Calculated properties

Formula	Symmetry	Case	lab value	Theory	Remark	Volume [Å³ per atom]
Ba2TiSnO6	Pmm2	at a pressure of 12 GPa	-	rigid-ion Morse (force field)	doubtful	12.6
stishovite (silicon(IV) oxide)	-	-	volume 7.76 Å³/atom (diffraction)	PBEsol	-	8.0
MoAl2	I41/amd	at a pressure of 2 GPa	-	EAM (force field)	doubtful: it relaxed to a cell whose proportions differ from the given one's by over 8%	16.7
Zn4Ga2O7	P63/mmc	-0.75% uniaxial strain along [11-20]	-	MACE-MPA-0 (machine-learned potential)	-	11.7
HfGeO4 (hafnium germanate)	P-4m2	at a pressure of 20 GPa	HfGeO4 (I41/a) at ambient pressure: volume 10.34 Å³/atom (diffraction)	AM05	-	9.5
Cs3Bi (tricesium bismuthide)	Fm-3m	at a pressure of 2 GPa	-	PBE+D3(BJ)	-	43.3
GeSi2N4	P21/m	(001) plane strained biaxially by -2%	-	GFN1-xTB (tight binding)	-	11.6
NaYBi6	P4/mmm	-	-	PET-OMAD-S (machine-learned potential)	-	29.1
FeCoSn2	P6/mmm	-	-	MACE-MPA-0 (machine-learned potential)	-	17.4
In3NAsSb	P3m1	at a pressure of 1 GPa	-	PBEsol	-	25.0
InGaAl2N4	P-6m2	at 2 GPa	-	r²SCAN+D3(BJ)-ATM+SOC	-	11.4
LaGe2TaO8	I-4m2	-	-	MACE-MPA-0 (machine-learned potential)	-	13.0
In4SbAlN6	P3m1	-	-	PET-MAD-S 1.6 (machine-learned potential)	-	15.1
BAl2N3	Immm	-	-	SevenNet-l3i5 (machine-learned potential)	-	7.4
Cu3Au-type NbIr3	-	at a pressure of 7.5 GPa	NbIr3 (Pm-3m) at ambient pressure: volume 14.72 Å³/atom (diffraction)	RPBE	-	14.9
tellurium-I	-	at a pressure of 2 GPa	Te (P3121) at ambient pressure: volume 34.00 Å³/atom (diffraction)	LDA	-	29.8
InGaAlN3	Cm	ordered Cm structure with 57% unlike-atom pairs	-	MACE-MPA-0 (machine-learned potential)	-	12.5
CdZnSe2	R3m	-	-	vdW-DF-C09	-	26.0
GaAl2As3	Cm	-	-	PBE	-	23.7
Ta4NiC3	P63/mmc	-	-	PBE	-	12.4
FePd3Cu3Al	P-4m2	(001) plane strained biaxially by +1.6%	-	PBEsol	-	13.1
In4As3P	P-43m	ε_[001] = +2.25%, uniaxial	-	CHGNet 0.3.0 (machine-learned potential)	-	28.9
gamma-magnesium orthogermanate	-	-	volume 10.01 Å³/atom (diffraction)	rigid-ion Morse (force field)	-	10.4
AgCuPdAl	F-43m	-	-	PET-MAD-S 1.6 (machine-learned potential)	-	14.3
GaInNSb	P4/mmm	-	-	LDA	-	17.9
Hf2Zr2CN3	R-3m	-	-	r2SCAN	-	12.0
Hf3S4Se2	P3m1	-	-	rev-vdW-DF2	-	22.9
Hf3ZrO8	P-42m	(001) plane strained biaxially by -1%	-	PET-MAD-S 1.6 (machine-learned potential)	-	11.0
Na2YAuF6	Fm-3m	-	-	PBE	-	19.5
ScInN2	P4/mmm	ε_[100] = -0.5%, uniaxial	-	PBEsol	-	11.9
PTaBr8	P2/m	-	-	PBE+D3(BJ)	-	28.9
PtPdNi2	C2/m	ε_[100] = +1%, uniaxial	-	SevenNet-l3i5 (machine-learned potential)	-	13.6